First-principles data

Calculations on the (100) SrSnP surface (P4/nmm) (10.8 Å film) with PBEsol yield an E_vac − EF of 3.57 eV.

Calculations on a fluorine-on-oxygen substitution (F_{O}) (next to 2 Zr) in HfZrO₄ (P4̄m2) (1 in 16) with PBE yield a calculated maximum bandgap in the neighbourhood of the Fermi energy of 4.232 eV and a calculated energy gap between occupied and unoccupied states of 0.000 eV.

With r2SCAN, we obtain for Cd₄TeSe₂S (P4̄2m) an atomic volume of 29.5 Å³ per atom.

With PBE+D3(BJ), we obtain for MnReS₄ (P1̄) an atomic volume of 16.8 Å³ per atom.

With PBE, we obtain for a neutral vacancy on the arsenic sublattice (V_{As}) (site 1 of 5) in Al₈P₃As₅ (Cm) (32-atom cell) (remark: doubtful) a total magnetic moment per cell of 0.111 Bohr magnetons and a largest on-site spin moment of 0.016 Bohr magnetons.

With PBE, we obtain for a hafnium-on-titanium substitution (Hf_{Ti}) in ScTiCo₄ (F4̄3m) (1 in 4) a density of states N(E) averaged over approximately EF ± 0.4 eV of 1.296 states/eV per atom, a degree of spin polarisation around EF of -35.38 %, a total magnetic moment per cell of 11.03 Bohr magnetons and a largest on-site spin moment of 0.901 Bohr magnetons.

Calculations on Se substituting for As in InGa2AsSb2 (P3m1) (1 in 4) with PBE+D3(BJ) yield a density of states N(E) averaged over approximately EF ± 0.4 eV of 0.134 states/eV per atom.

Calculations on VFeSb (F4̄3m) with r2SCAN (remark: doubtful: it includes the strain energy of another functional's geometry) yield a heat of formation of -0.12 eV atom⁻¹.

With r2SCAN, we obtain for a zirconium-on-tantalum substitution (Zr_{Ta}) in TaW₃Mo₂ (Cm) (16.7% Zr) a unit cell dimension a of 9.542 Å, a cell parameter along the b axis of 4.525 Å, a c lattice constant of 5.499 Å, a mean dopant-site bond length (CN = 8) of 2.800 Å and a change in cell volume per atom of 0.398 %.

Calculations on the (112̄0) Ga₂NP surface (R3m) (3.6 Å film) with optB88-vdW yield a VBM depth below vacuum of 5.88 eV.

Calculations on an aluminum-on-silicon substitution (Al_{Si}) in MgSiO₃ (R32) (1 in 8) with PET-OMat-S (machine-learned potential) yield a substitution energy E_sub of 0.18 eV.

With MACE-MPA-0+D3(BJ) (machine-learned potential), we obtain for zinc-blende MgSe (F-43m) an atomic volume of 26.1 Å³ per atom.

With PBEsol, we obtain for the (010) AgAlSSe surface (Cc) (8.2 Å film) a VBM depth below vacuum of 5.77 eV.

With PBEsol, we obtain for the (112̄0) Gd₂O₂Se surface (P3̄m1) (7.7 Å film) a surface formation energy of 1.04 J m-2.

Calculations on a neutral vacancy on the hafnium sublattice (V_{Hf}) in HfNbS₄ (P3̄m1) (24-atom cell, from the pure elements) with rev-vdW-DF2 yield a formation energy of 8.52 eV.

Calculations on a neutral O vacancy (next to 1 Si) in Zn4GeSiO8 (I-4) (28-atom cell) with HSE06 yield a calculated maximum bandgap in the neighbourhood of the Fermi energy of 3.708 eV and a calculated energy gap between occupied and unoccupied states of 3.708 eV.

With PET-OMAD-S (machine-learned potential), we obtain for a neutral Pt vacancy (next to 3 Se and 3 Te) in Pt3Se4Te2 (P-3m1) (36-atom cell, from the pure elements) (remark: doubtful: it includes the strain energy of another functional's geometry) a formation energy of 2.22 eV.

With PBE, we obtain for the (10-11) surface of trigonal Te (P3121) (8.4 Å film) a mean NN distance of 2.745 Å, a vertical distance between the film's topmost and bottommost nuclei of 9.316 Å and a shortest nearest-neighbor distance of 2.660 Å.

Calculations on Ga2AlAs3 (Cmc21) with r2SCAN yield a heat of formation of -0.50 eV atom⁻¹.

With LDA, we obtain for a sheet of MnPtS4 (P2/m) (1 layer) a largest on-site spin moment of 2.814 Bohr magnetons.

Calculations on Li₄Ge₂Se₅S (P1) with PBE yield a Se–neighbour distance averaged over the 4 closest atoms of 2.507 Å.

With PBE+D3(BJ), we obtain for a tantalum-on-tin substitution (Ta_{Sn}) in SnSSe (P3̄m1) (12.5% Ta) a unit cell dimension a of 3.752 Å, a c lattice constant of 11.76 Å, a mean dopant-site bond length (CN = 6) of 2.550 Å and a change in cell volume per atom of -0.105 %.

Calculations on Ti₃Ta₃Al₂C₄ (P3m1) with MACE-MPA-0 (machine-learned potential) yield a second-order elastic constant C44 of 139.8 GPa and a Poisson's ratio from the Hill-averaged bulk and shear moduli of 0.234.

With MACE-MPA-0 (machine-learned potential), we obtain for a neutral vacancy on the nitrogen sublattice (V_{N}) in WC-type NbN (36-atom cell, N-rich) a formation energy of 3.33 eV.

With PBE, we obtain for the (100) surface of LaScAl2O6 (Imm2) (8.0 Å film) an EA of 3.23 eV.

With AM05, we obtain for B₆P (R3̄m) a calculated maximum bandgap in the neighbourhood of the Fermi energy of 2.429 eV and a calculated energy gap between occupied and unoccupied states of 2.429 eV. In the lab, it shows a band gap of 3.3 eV (300 K, indirect).

With SevenNet-l3i5 (machine-learned potential), we obtain for CoPt (P2/m) an atomic volume of 13.5 Å³ per atom. Experimentally, CoPt (P4/mmm) has a volume of 13.34 Å³/atom (diffraction).

Calculations on a sulfur-on-nitrogen substitution (S_{N}) in hexagonal InN (6.25% S) with r2SCAN yield a calculated energy gap between occupied and unoccupied states of 0.000 eV.

With SCAN, we obtain for a 2D sheet of GeSb₂Se₂Te₂ (R3m) (1 layer) (remark: doubtful: it includes the strain energy of another functional's geometry) a heat of formation of -0.10 eV atom⁻¹.

Calculations on In₄Sb₃N (P4̄3m) with r2SCAN yield a unit cell dimension a of 6.161 Å, a density of 5.954 g/cm³, a mean NN distance of 2.477 Å and an average In nearest-neighbor distance of 2.267 Å.

With LDA, we obtain for a tellurium-on-phosphorus substitution (Te_{P}) in MoP (P3m1) (1 in 18) (remark: doubtful: it includes the strain energy of another functional's geometry) a substitution energy E_sub of 3.49 eV.

With PBE, we obtain for the (112̄0) Si₂CGe surface (P3m1) (5.2 Å film) a surface formation energy of 0.58 J m-2.